Simulation summary

Experimentally, ZnS (P63mc) has a band gap of 3.91 eV (2H, 2 K, gap at Gamma). RPBE+D3 gives wurtzite ZnS (space group P63mc) a theoretical energy band gap of 2.36 eV.

GGA-PBEsol predicts that MgCu2-type BaPd2 (using the BaRh2 cell parameters) has a theoretical energy band gap of 0.00 eV.

Experiment gives PbSnO3 (Fd-3m) a band gap of 2.8 eV (powder, UV-vis diffuse reflectance). HSE gives PbSnO3 (space group Amm2) a theoretical energy band gap of 2.13 eV.

GGA-PBEsol gives KLiNb2O6 (space group R32) a theoretical energy band gap of 1.92 eV.

Measurements on MgGeN2 (Pna21) find a band gap of 4.28 eV (film, optical transmittance). HSE03 gives MgGeN2 (magnesium germanium nitride) (space group P3m1) (+0.5% (0001) biaxial strain) a theoretical energy band gap of 0.95 eV.

Experiment gives unstrained NaF (NaCl structure, Fm-3m) a band gap of 11.6 eV. GW (G₀W₀@PBE) predicts that rock-salt NaF (space group Fm-3m) (+3% shear strain between [001] and [110]) has a theoretical energy band gap of 10.24 eV.

HSE06@PBE predicts that K2PbSnI6 (space group P4/mmm) has a theoretical energy band gap of 1.28 eV.

HSE06@PBE predicts that RbGa3 (space group I-4m2) (+2.4% biaxial strain in the (100) plane) (remark: doubtful: the k-points may have missed a band edge, or a crossing of bands) has a theoretical energy band gap of 0.30 eV.

Measurements on Ga0.2Al0.8Sb (alloy, F-43m) find a band gap of 1.49 eV (300 K, cast ingot, p-type 8.6e17 to 2.8e18 cm-3, optical). HSE06@PBE gives ordered Ga0.2Al0.8Sb (space group Imm2) (-0.75% (100) biaxial strain) a theoretical energy band gap of 1.44 eV.

GGA-PBEsol gives Fe3CoPt4Ni4 (space group Pmm2) (+2% uniaxial strain along [100], other dimensions held) a theoretical energy band gap of 0.00 eV.

r²SCAN predicts that VCuBr2F (space group P2/m) (pressure: 2.5 GPa) (remark: doubtful) has a theoretical energy band gap of 0.53 eV.

vdW-DF-C09 predicts that LaLuAl2O6 (space group Pmma) (Pmma ordering, 33% unlike pairs) has a theoretical energy band gap of 4.21 eV.

GGA-PBE gives ordered Sn0.4Si0.6 (space group Cm) ((001)-plane biaxial strain: +2%, cell clamped out of plane) a theoretical energy band gap of 0.00 eV.

GGA-PBE gives Co4Ni4Si3Ge (space group Pm) (uniaxially strained by +1% along [010]) a theoretical energy band gap of 0.00 eV.

mBJ gives Na2MgSn (space group P6_3/mmc) (+1.5% (0001) biaxial strain) a theoretical energy band gap of 0.49 eV.

WC predicts that TaVO5 (space group P2_1/m) has a theoretical energy band gap of 1.42 eV.

In experiments on unstrained PtTe (R-3m), the band gap is 0 eV (a metal, no gap). DFT-LDA predicts that PtTe (space group R-3m) (-2.4% (10-10) biaxial strain) has a theoretical energy band gap of 0.00 eV.

GGA-PBEsol predicts that TaMoRhCo (space group Pmmm) (pressure: 7.5 GPa) has a theoretical energy band gap of 0.00 eV.

Experimentally, GaP (F-43m) has a band gap of 2.27 eV (zincblende, 300 K, indirect). GW (G₀W₀@PBE) gives zinc-blende gallium phosphide (space group F-43m) a theoretical energy band gap of 2.13 eV.

GGA-PBEsol predicts that SnGeCO (space group R3m) has a theoretical energy band gap of 0.38 eV.

Experiment gives InP (P63mc) a band gap of 1.42 eV (nanostructure, 300 K, photoluminescence). HSE predicts that WZ indium phosphide has a theoretical energy band gap of 1.29 eV.

WC predicts that CuSbTe2 (copper antimony ditelluride) (space group R3m) (pressure: 4 GPa) (remark: doubtful: it relaxed to a cell whose proportions differ from the given one's by over 8%) has a theoretical energy band gap of 0.00 eV.

PBEsol0 gives cubic perovskite cesium germanium bromide a theoretical energy band gap of 2.11 eV.

B3LYP predicts that ScGa2AlO6 (space group R3) has a theoretical energy band gap of 6.32 eV.